{"formula": "CsCuN₂Sn", "sg": "P4̄m2", "xc": "PBEsol", "volume [Å³ per atom]": 20}
{"formula": "GaO₃Sc", "sg": "P6₃/mmc", "case": "(0001)-plane biaxial strain: -1%", "xc": "PBEsol", "volume [Å³ per atom]": 11}
{"formula": "Cu₂OSe", "sg": "P4̄m2", "case": "(001)-plane biaxial strain: +1.6%", "xc": "PBE", "volume [Å³ per atom]": 16}
{"formula": "Fe₃PtSeTe₃", "sg": "P3m1", "xc": "PBE", "remark": "doubtful", "density of states within about 0.2 eV of the Fermi level [states/eV per atom]": 0.955}
{"formula": "Cd₂IP", "sg": "R3m", "case": "(0001)-plane biaxial strain: -1%", "xc": "PBE+D3(BJ)", "energy relative to the unstrained cell [meV/atom]": 2.233, "mean in-plane stress, positive in tension [GPa]": -1.005}
{"formula": "AgAuO", "sg": "Cmme", "case": "uniaxial strain ε = +2.4% along [100]", "xc": "PBE+D3(BJ)", "calculated smallest direct gap [eV]": 0.651}
{"formula": "Ga₄SSeTe₂", "sg": "P3m1", "xc": "PBE+D3(BJ)", "lowest optical phonon at the zone centre (negative if imaginary) [cm⁻¹]": 20.00}
{"formula": "GeN₈Si₂Sn₃", "sg": "Pm", "case": "(001)-plane biaxial strain: -1.2%", "xc": "PBEsol", "remark": "doubtful", "hole mass (harmonic mean over directions) [m_e]": 1.422}
{"formula": "GaAl3P2As2", "sg": "Pm", "case": "+1.6% uniaxial strain along [001]", "xc": "GFN1-xTB (tight binding)", "energy relative to the unstrained cell [meV/atom]": 1.541, "uniaxial stress, positive in tension [GPa]": 1.425}
{"formula": "CoNiSi₂Ta", "sg": "I4̄m2", "case": "in the HfCoNiSi₂ lattice", "xc": "PW91", "net moment [μB per atom]": 0.1}
{"formula": "GeSn", "sg": "P6₃mc", "xc": "r2SCAN", "lowest optical phonon at the zone centre (negative if imaginary) [cm⁻¹]": 41.30}
{"formula": "lead hafnium oxide", "sg": "P4mm", "xc": "LDA", "volume [Å³ per atom]": 14, "measured": "PbHfO3 (Pbam): volume 14.10 Å³/atom (100 K, diffraction)"}